DFT results

Compound & Symmetry & Case & Theory & Remark & Result & experimental value \\
\hline
rhombohedral ordered Sc$_{0.5}$In$_{0.5}$N & #166 & - & PET-OMat-S (machine-learned potential) & - & bulk modulus 176 GPa & - \\
tetragonal Na$_{3}$NbO$_{8}$ & #121 & (001) in-plane biaxial strain of +2% & PET-OMAD-S (machine-learned potential) & - & volume 12.6 Å³ per atom & - \\
tetragonal ordered In$_{0.5}$Ga$_{0.5}$Te & #140 & (001) in-plane biaxial strain of +3.6% & PBE & without LO-TO splitting & top optical phonon 213 cm⁻¹ & - \\
monoclinic yttrium orthoniobate & #14 & (001) in-plane biaxial strain of +2.4% & r2SCAN & - & volume 13.5 Å³ per atom & unstrained YNbO4 (C2/c): volume 12.22 Å³/atom (diffraction) \\
monoclinic ordered In$_{0.5}$GaAl$_{0.5}$Se$_{3}$ & #8 & - & SevenNet-0 (machine-learned potential) & doubtful: it relaxed to a cell whose proportions differ from the given one's by over 8%; without LO-TO splitting & top optical phonon 377 cm⁻¹ & - \\
tetragonal lead(II) titanate & - & (001) in-plane biaxial strain of +2% & PBEsol & doubtful & lowest optical phonon at the zone centre (negative if imaginary) 25.09 cm⁻¹ & - \\
MnFe2Ni9 & P-3m1 & +1.5% uniaxial strain along [1-100], other dimensions held & SevenNet-0 (machine-learned potential) & - & energy relative to the unstrained cell 2.167 meV/atom; uniaxial stress, positive in tension 4.074 GPa & - \\
K6Na3MnSb4 & P63/mmc & - & PBE & - & net moment 0.00 μB per atom & - \\
monoclinic PtPdCo$_{2}$Ge$_{4}$ & #6 & - & PET-OMat-S (machine-learned potential) & - & energy of formation -0.31 eV per atom & - \\
cubic RbSbP$_{2}$ & #227 & - & SevenNet-l3i5 (machine-learned potential) & without LO-TO splitting & top optical phonon 335 cm⁻¹ & - \\
orthorhombic LaAu & #63 & [100], [001] shear strain component = +4.5% & PBE & - & density of states within about 0.2 eV of the Fermi level 0.761 states/eV per atom; mean Fermi velocity 4.283 10⁵ m/s & - \\
monoclinic LaCuS$_{2}$ & #14 & -1% strain applied along the [010] axis & PBEsol & - & longest distance from La to its first shell of neighbours 3.472 Å; mean transverse strain 0.358 % & - \\
Ag2CuSn & Pmm2 & +1% uniaxial strain along [010] & PBEsol & - & volume 16.9 Å³ per atom & - \\
trigonal InAl$_{3}$N$_{3}$As & #156 & (0001) in-plane biaxial strain of +1% & PBEsol & - & lattice constant a 3.413 Å; lattice constant c 11.43 Å; density 4.504 g/cm³; mean distance to the nearest neighbour 2.003 Å; shortest distance from In to its first shell of neighbours 2.131 Å; longest distance from In to its first shell of neighbours 2.223 Å & - \\
cubic Li$_{2}$PtSb & #216 & - & PBE & - & density of states within about 0.2 eV of the Fermi level 0.314 states/eV per atom; mean Fermi velocity 8.095 10⁵ m/s; shear modulus (Hill average) 29.07 GPa; Young's modulus (Hill average) 77.71 GPa; elastic constant C11 92.74 GPa; elastic constant C12 72.62 GPa & - \\
tetragonal lithium zinc orthophosphate & #82 & ε = +2% along [001], all other strain components zero & HSE06@PBE & - & calculated smallest direct gap 6.957 eV & - \\